LaH₂Br in R3̄m, with the lattice vectors of LaH₂I | r²SCAN+rVV10 | hole mass (harmonic mean over directions): 0.596 m_e
Pb₂SrBaSe₄ in P2/m | DFT (r2SCAN) | volume: 31.7 Å³/atom
cubic RuCaO₃ in Pm3̄m | optB88-vdW (remark: doubtful) | formation energy: -2.00 eV/atom
HfN in P6₃/mmc, initial structure: P63/mmc | DFT-PBEsol | volume: 11.4 Å³/atom; vs measured: HfN (Fm-3m): volume 11.53 Å³/atom (diffraction)
InSe in I4/mmm, (001) plane strained biaxially by +1% | r²SCAN+D3(BJ) | density of states within about 0.2 eV of the Fermi level: 0.040 states/eV per atom
Ga₂Se₃S₂ in Cm | MACE-MPA-0+D3(BJ) (machine-learned potential) | formation energy: -0.40 eV/atom
C₆H₄N₂Se in P2₁/c | GW (G0W0 from r²SCAN) | theoretical smallest direct gap: 5.708 eV
zircon-type VLuO₄, under uniaxial strain of -1% in the [110] direction | HLE16 | mean electron effective mass: 1.62 m_e
Ba₃Ge₂Si₂ in Immm | BLYP | density of states within about 0.2 eV of the Fermi level: 0.544 states/eV per atom
MoWTa₂N₄ in P3m1, pressurized to 8 GPa | hybrid DFT (HSE06) | density of states within about 0.2 eV of the Fermi level: 0.235 states/eV per atom
Au₃W in Pmmn | DFT-PBEsol | elastic Debye temperature: 222.1 K
β-WSi₂, under uniaxial strain of +2% in the [0001] direction | DFT (r2SCAN) | lattice constant a: 4.557 Å | lattice constant c: 6.744 Å | density: 9.857 g/cm³ | mean distance to the nearest neighbour: 2.594 Å | shortest distance from W to its first shell of neighbours: 2.610 Å | longest distance from W to its first shell of neighbours: 2.654 Å; vs measured: unstrained WSi2 (CrSi2 type (C40), P6222): density 10.12 g/cm³ (X-ray density); unstrained WSi2 (hexagonal, P6222): a = 4.614, c = 6.414 Å